Mg2GeSnN4 in #7 by LDA => average electron effective mass 0.21 m0
Cu2Al3(0001) slab in #164, 5.1-Å-thick slab by PBE => WF 4.33 eV
KNaTaNbO6 in #47 by PBE => V/N 12.9 Å^3/atom
PbSiGe2 in Pmn21, (100) surface, 8.4 Å film by PBEsol => electron affinity (EA) 4.52 eV
C54-TiSi2(100) slab, 6.0-Å-thick slab by LDA => WF 4.16 eV [measured: TiSi2 (Fddd): work function 4 eV (approximate mid-value of reported values)]
Li2AuGa in #216, substitutional Al on the Ga site (Al_Ga), 1/8 substitution by PBEsol => density of electronic states g(E) within roughly 0.4 eV on either side of the Fermi level 0.304 states/eV per atom
MgCdAl2Ga2O8 in #44 by PBEsol => average electron effective mass 0.29 m0
Ti5NbN6 in #12, neutral C in an interstitial position (C_i), 36-atom supercell, elemental reference states by r2SCAN (remark: doubtful: it includes the strain energy of another functional's geometry) => E_form 5.71 eV
HfSe2 in #194, freestanding sheet, 1-layer-thick film by PBE+D3(BJ) => calculated minimum direct energy gap 1.218 eV [measured: bulk HfSe2 (1T, P-3m1): smallest direct gap 2.02 eV (reflectivity)]
Ta2F in Fmmm by PBE => density of electronic states g(E) within roughly 0.4 eV on either side of the Fermi level 0.666 states/eV per atom
SnGe2N4 in P21/m, Al substituting for Ge (site 2 of 2), 1 in 8 by r2SCAN => lattice constant a 8.296 Å, b lattice parameter 3.186 Å, unit-cell edge length c 8.347 Å, mean distance between the dopant and its 4 nearest neighbours 1.863 Å, per-atom volume change ΔV/V_0 0.323 %
HfS2 in #186 by PBE+D3(BJ) => calculated minimum direct energy gap 1.858 eV
Ga3AlAs4(11-20) slab in #156, 8.1-Å-thick slab by PBE0@PBE => calculated electronic band gap 2.68 eV [measured: Ga0.75Al0.25As (alloy, F-43m): band gap 1.81 eV (film, 300 K, direct, reflectivity)]
SrSi2(001) slab in #212, 8.1-Å-thick slab by PET-OMAD-S (machine-learned potential) => surface energy γ 0.81 J/m²
2H-SnS2 in #164, freestanding sheet, 1-layer-thick film by LDA => calculated electronic band gap 1.43 eV [measured: SnS2 (P-3m1): band gap 2.27 eV (monolayer)]
SrSnS3 in Pnma by PBEsol => lattice constant a 8.114 Å, b lattice parameter 3.868 Å, unit-cell edge length c 14.11 Å, density ρ 4.537 g/cm^3, mean nearest-neighbour distance 2.630 Å, minimum interatomic distance 2.461 Å
Hf3TiSe8, neutral Se-on-Hf antisite defect (Se_Hf) in a sheet, simulation box of 36 atoms by PBE => IP 5.52 eV
NaScZn4N4 in P2/m, (100) surface, 11.5 Å film by PBE (remark: doubtful: it includes the strain energy of another functional's geometry) => surface energy γ 0.78 J/m²
white tin (Sn) by optB86b-vdW => density of electronic states g(E) within roughly 0.2 eV on either side of the Fermi level 0.466 states/eV per atom, mean Fermi velocity ⟨v_F⟩ 12.89 10⁵ m/s
W3MoN4 in P3m1 by PBE => density of electronic states g(E) within roughly 0.4 eV on either side of the Fermi level 0.689 states/eV per atom
YSc2N3 in #139 by PBEsol => bulk modulus K 191 GPa
Al2AsBi(11-20) slab in #160, 6.3-Å-thick slab by revPBE => WF 4.66 eV
ZrTiW12 in #65 by PBE (remark: doubtful: it includes the strain energy of another functional's geometry) => ΔH_mix relative to TiW6 (Fmmm) and ZrW6 (Fmmm) 0.938 meV atom⁻¹
La2AlGaO6 in #148 by PBE => average electron effective mass 2.01 m0